First-principles data

Formula	Space group	Method	Result	expt.
KAg2TlSe2	P-3m1	r²SCAN	elastic stiffness constant C13 19.13 GPa; elastic stiffness constant C33 33.84 GPa; elastic stiffness constant C44 14.76 GPa; ν (Hill average) 0.294; longitudinal sound speed in the polycrystalline material 2.982 km/s; polycrystalline shear wave velocity 1.612 km/s	-
α-molybdenum diboride	P6/mmm, #191	PET-OMat-S (machine-learned potential)	bulk modulus K 281 GPa	bulk modulus = 317 GPa (powder, synchrotron XRD in a diamond anvil cell to 32.1 GPa)